formula; symmetry; system; theory; remark; result; expt.
BaLiTeF; P4/nmm; (110) in-plane biaxial strain of -2.4%; PBE0@PBE; -; calculated minimum vertical band gap 4.019 eV; -
Ba3ZrTi2O9; Pmm2; -; r²SCAN+rVV10; doubtful: it includes the strain energy of another functional's geometry; heat of formation -3.6 eV atom⁻¹; -
Ga4NAs2Sb; Pmm2; -; PBEsol; -; heat of formation -0.2 eV atom⁻¹; -
MgO; P42/mnm; uniaxially strained by -1% along [001]; rigid-ion Morse (force field); -; V/N 13 Å^3/atom; unstrained MgO (Fm-3m): volume 9.35 Å³/atom (300 K, diffraction)
Ga4AlAs5; Cm; uniaxially strained by -2% along [010]; GFN1-xTB (tight binding); -; "E(ε) − E(0) 2.377 meV per atom; σ_uniaxial (tensile > 0) -1.669 GPa"; -
Mn; Fm-3m; -; PBEsol; -; "mass density 8.809 g/cm^3; avg. NN distance rNN 2.447 angstrom; cell parameter a 3.460 angstrom; avg. NN distance at the Mn site (12 neighbors) 2.447 angstrom"; Mn (bcc): density 7.47 g/cm³
TaNbMo2P4; Amm2; -; AM05; doubtful: it includes the strain energy of another functional's geometry; heat of formation -0.9 eV atom⁻¹; -
WSnTe4; P3m1; -; PET-OMat-S (machine-learned potential); doubtful: it includes the strain energy of another functional's geometry; heat of formation 0.1 eV atom⁻¹; -